Calculated properties

YAgSSe in P21, at 8 GPa
functional: HSE06
calculated smallest direct gap: 1.784 eV

yttrium vanadium oxide YV2O6 in C2/m
functional: r2SCAN
volume: 14.0 Å³ per atom

Sc5SeS4 in Immm, -1% uniaxial deformation along [100]
functional: HSE06
density of states within about 0.2 eV of the Fermi level: 0.439 states/eV per atom
energy relative to the unstrained cell: 0.478 meV/atom
uniaxial stress, positive in tension: -0.856 GPa

SrRuTeO6 in P312, -2.25% biaxial strain in (0001), no Poisson relaxation
functional: r2SCAN
calculated band gap: 0.32 eV

LiOH in R3m
functional: PBEsol
bulk modulus: 51 GPa
measured: LiOH (P4/nmm): bulk modulus = 11.4 GPa (neutron powder diffraction)

Hf3N4 in C2/m
functional: r2SCAN
formation energy: -1.99 eV per atom

hafnium gallium arsenide Hf6GaAs2 in P3
functional: SOGGA
remark: doubtful: it includes the strain energy of another functional's geometry
formation energy: -0.75 eV per atom

manganese platinum selenide MnPt2Se6 in C2/m, opposite spins on successive (010) layers
functional: r2SCAN+rVV10
density: 7.581 g/cm³
mean distance to the nearest neighbour: 2.500 Å

Co-Ni compound Co3Ni in P-6m2, +1% biaxial strain in (0001), no Poisson relaxation
functional: LDA
density of states within about 0.2 eV of the Fermi level: 1.003 states/eV per atom
mean Fermi velocity: 2.934 10⁵ m/s
spin polarisation near the Fermi level: -62.58 %
largest spin moment on one atom: 1.542 μB
energy relative to the unstrained cell: 3.664 meV/atom
mean in-plane stress, positive in tension: 5.588 GPa

titanium selenide Ti5Se4 in I4/m
functional: PBEsol
density: 5.847 g/cm³
mean distance to the nearest neighbour: 2.582 Å
lattice constant a: 9.592 Å
lattice constant c: 3.428 Å
mean distance from the Ti site to its first shell of neighbours: 2.885 Å

Pd-In-Sn compound Pd3InSn2 in P6/mmm, ordered P6/mmm structure with 30% unlike-atom pairs
functional: PET-OMAD-S (machine-learned potential)
formation energy: -0.50 eV per atom

magnesium sodium tin sulfide MgNa2SnS4 in P-42m
functional: r2SCANh
calculated band gap: 2.66 eV

zinc cadmium telluride Zn2CdTe3 in Cmc2_1
functional: MACE-MPA-0+D3(BJ) (machine-learned potential)
bulk modulus: 49 GPa

B19 VPt in Pmma, uniaxial strain ∥ [100]: +3.6%, transverse dimensions constant
functional: r2SCAN
remark: doubtful
energy relative to the unstrained cell: 23.58 meV/atom

PSF3 in Pmn2_1, under 8 GPa
functional: DD-r2SCANH
calculated smallest direct gap: 8.375 eV

CoSbS in P2_1/c
functional: PET-OMat-S (machine-learned potential)
formation energy: -0.36 eV per atom